Simulation summary

rhombohedral VAl5 (space group R-3c, #167)
functional: PET-MAD-S 1.6 (machine-learned potential)
atomic volume: 14.9 Å³ per atom

V3Ge (space group Pm-3m), on the lattice of Nb3Ge
functional: DFT-PBEsol
mean density of states in a window of roughly ±0.2 eV centred on EF: 1.489 states/eV per atom

hexagonal PtAu (space group P-6m2, #187), +1% uniaxial deformation along [0001]
functional: DFT-PBEsol
theoretical bandgap energy: 0.00 eV
measured: unstrained Au0.5Pt0.5 (alloy): band gap = 0 eV (metallic, no gap)

trigonal CdZnS2 (space group P3m1, #156), uniaxial ε_[0001] = +2%, ε⊥ = 0
functional: PET-OMAD-S (machine-learned potential)
energy relative to the unstrained structure: 3.281 meV per atom
stress along the uniaxial loading direction (positive for tension): 2.405 GPa

Al4GaP7N12 (space group P3m1)
functional: DFT-PBEsol
minimum optical phonon frequency ω_min at the Γ point (imaginary modes negative): -699.6 cm^-1

tetragonal RuO2 (space group P4_2/mnm, #136)
functional: DFT-PBEsol
unit cell dimension a: 4.461 angstrom
unit-cell edge length c: 3.088 angstrom
crystallographic density Dx: 7.191 g/cm3
average nearest-neighbor distance ⟨dNN⟩: 1.931 angstrom
measured: a = 4.492, c = 3.107 Å (diffraction), density = 6.97 g/cm³ (tetragonal, relative density)

pyrite-type SnO2 (space group Pa-3, #205), +1% biaxial strain parallel to (111)
functional: CHGNet 0.3.0 (machine-learned potential)
atomic volume: 11.7 Å³ per atom
measured: unstrained SnO2 (P42/mnm): volume = 11.91 Å³/atom (diffraction)

rhombohedral LaGaO3, R3c symmetry prior to optimization
functional: MACE-MPA-0+D3(BJ) (machine-learned potential)
atomic volume: 11.9 Å³ per atom
measured: volume = 11.91 Å³/atom (diffraction)

monoclinic NiFe (space group C2/m, #12), -1.5% biaxial strain parallel to (001)
functional: DFT-PBEsol
net spin moment: 1.56 μB/atom
measured: unstrained Fe0.5Ni0.5 (alloy, Fm-3m): saturation moment per atom = 1.69 μB (experimental value quoted from Swartzendruber et al.)

trigonal AuBiSe2 (space group P3m1, #156)
functional: PBE+D3(BJ)
mean density of states in a window of roughly ±0.2 eV centred on EF: 0.255 states/eV per atom
mean Fermi speed: 4.114 10⁵ m/s

cubic Er (space group Fm-3m, #225), +0.8% uniaxial deformation along [001]
functional: MACE-MPA-0 (machine-learned potential)
atomic volume: 30.8 Å³ per atom
measured: unstrained Er (P63/mmc): volume = 30.64 Å³/atom (diffraction)

V5B2Si (space group I4/mcm), -1% uniaxial strain along [001]
functional: DFT-r2SCAN
atomic volume: 11.0 Å³ per atom
measured: unstrained V5B2Si (I4/mcm): volume = 11.38 Å³/atom (diffraction)

VReS4, sheet
functional: AM05
electron affinity (EA): 4.41 eV

orthorhombic Fe3CoB4 (space group Imm2, #44)
functional: MACE-MPA-0 (machine-learned potential)
minimum optical phonon frequency ω_min at the Γ point (imaginary modes negative): 183.7 cm^-1

rhombohedral Sr2LaRuO6 (space group R-3, #148), +1.5% biaxial strain parallel to (11-20)
functional: MACE-MPA-0 (machine-learned potential)
atomic volume: 15.4 Å³ per atom

monoclinic Ge2CO6 (space group C2, #5)
functional: MACE-MPA-0 (machine-learned potential)
atomic volume: 11.7 Å³ per atom